Calculated properties

formula; space group; method; result; measured
InHg2NaS4; No. 121; r²SCAN+rVV10; "hole effective mass in the ab plane 0.93 m_0; hole effective mass along [001] 0.61 m_0"; -
GaRhRuSc; No. 216; DFT-r2SCAN; "number of electrons in occupied 3d states per Sc atom 1.8; centroid of the occupied Sc 3d PDOS (EF = 0) -2.28 eV; number of electrons in occupied 4d states per Ru atom 7.5; centroid of the occupied Ru 4d PDOS (EF = 0) -1.65 eV; number of electrons in occupied 4d states per Rh atom 8.4; centroid of the occupied Rh 4d PDOS (EF = 0) -2.37 eV"; -
C6H24B2CrN2; No. 15; r²SCAN+rVV10; "number of electrons in occupied 2p states per N atom 3.1; centre of gravity of the occupied N 2p states with respect to the top of the valence band -5.80 eV; number of electrons in occupied 1s states per H atom 0.8; centre of gravity of the occupied H 1s states with respect to the top of the valence band -5.52 eV; number of electrons in occupied 3d states per Cr atom 4.6; centre of gravity of the occupied Cr 3d states with respect to the top of the valence band -1.26 eV"; -
CuSeO3; P21/m; r²SCAN+rVV10; formation energy -0.80 eV atom⁻¹; CuSeO3 (phase not stated): formation enthalpy = -386.9 kJ/mol (single crystal, 298.15 K, solution calorimetry)
SnCoS; No. 14; DFT-r2SCAN; "mean Bader charge on cobalt atoms 0.10 e; mean Bader charge on tin atoms 0.66 e; mean Bader charge on sulfur atoms -0.76 e"; -
MnMgLa2Se5; No. 36; DFT-r2SCAN; "number of electrons in occupied 5d states per La atom 1.7; number of electrons in occupied 4f states per La atom 0.2; centre of gravity of the occupied La 4f states with respect to the top of the valence band -1.61 eV; number of electrons in occupied 3d states per Mn atom 5.3; centre of gravity of the occupied Mn 3d states with respect to the top of the valence band -2.49 eV; number of electrons in occupied 4p states per Se atom 4.9"; -
Fe4MgCu3O12; No. 204; r²SCAN+U; Fermi-level density of states 0.087 per eV per atom; -
AgNi3La2Si4; No. 115; DFT-r2SCAN; K0 124 GPa; -
CaCo2Ge2; P4/nmm; DFT-r2SCAN; "mean Bader charge on calcium atoms 1.39 e; mean Bader charge on cobalt atoms -0.32 e; mean Bader charge on germanium atoms -0.38 e"; -
Ni3Nb2Se8; No. 55; r²SCAN shifted to the HSE06 gap; "zero-frequency electronic refractive index 3.93; optical dielectric constant 15.5; refractive index at 589 nm 3.71; double refraction at long wavelengths 0.157; optical anisotropy Δn (589 nm) 0.732; direct absorption edge (α = 1 μm⁻¹) 0.98 eV"; -
Yb2Cu(SO4)2(TeO3)2; P-1; r²SCAN+U; atomic volume 14.1 Å^3/atom; volume = 13.93 Å³/atom (100 K, diffraction)
PtIrBa2N; No. 123; DFT-HSE06; theoretical E_gap with SO coupling 0.00 eV; -
Sc2FePt3Si4; P-4m2; DFT-r2SCAN; highest spin moment in any atom-centred sphere 2.21 Bohr magnetons; -
GaY4GeN; No. 63; DFT-r2SCAN; "electric field gradient (EFG) Vzz at gallium nuclei -3.31 ×10²¹ V/m²; (Vxx − Vyy)/Vzz at the Ga site 0.04; magnitude of CQ(Ga) 13.7 MHz; highest zero-field quadrupole resonance frequency of the Ga nuclei 6.85 MHz; electric field gradient (EFG) Vzz at germanium nuclei -5.73 ×10²¹ V/m²; (Vxx − Vyy)/Vzz at the Ge site 0.01"; -
La2RhCu3; Pmm2; DFT-r2SCAN; "elastic modulus c44 5.0 GPa; elastic modulus c55 17.3 GPa; elastic modulus c66 20.3 GPa"; -
BaZnFeF7; P21/c; DFT-HSE06; theoretical band-gap energy 5.09 eV; -
MoO3; Pnma; r²SCAN + SOC; "hole-band spin splitting 0.00 meV; valence-band spin-splitting coefficient α 0.00 eV Å; spin-splitting energy ΔE (CB) 0.00 meV; conduction-band spin-splitting coefficient α 0.00 eV Å"; -
LaYAu2; P4/mmm; DFT-r2SCAN; "color coordinate L* 79; CIELAB a* -4; colour coordinate b* 1; chroma (C*ab) 4"; -
ZnIr2Nb; No. 139; DFT-r2SCAN; "reflection dip wavelength λ_dip 500 nm; reflectivity at the dip 52 %"; -
Pb7SeBr12; No. 148; r²SCAN+rVV10; "theoretical direct band gap 2.46 eV; theoretical E_gap with SO coupling 1.85 eV"; -
Sc3Zr2S8; C2/m; DFT-r2SCAN; "ωp 1.65 eV; root mean square (RMS) electron velocity on the Fermi surface 3.24 ×10⁵ m/s; product of electrical resistivity ρ and carrier mean free path λ 59.9 ×10⁻¹⁶ Ω m²; minimum plasma energy ħω_p 0.96 eV; maximum plasma frequency 2.36 eV; product of resistivity and electron mean free path along the most favourable axis 29.2 ×10⁻¹⁶ Ω m²"; -
Sn2MgAgTe4; No. 10; r²SCAN+rVV10; Fermi-level density of states 0.20 per eV per atom; -
Nb3S; No. 121; DFT-r2SCAN; "mean Bader charge on niobium atoms 0.52 e; mean Bader charge on sulfur atoms -1.56 e"; -
C7H16F3NO3S; No. 2; r²SCAN+rVV10; effective mass of electrons 1.10 m_0; -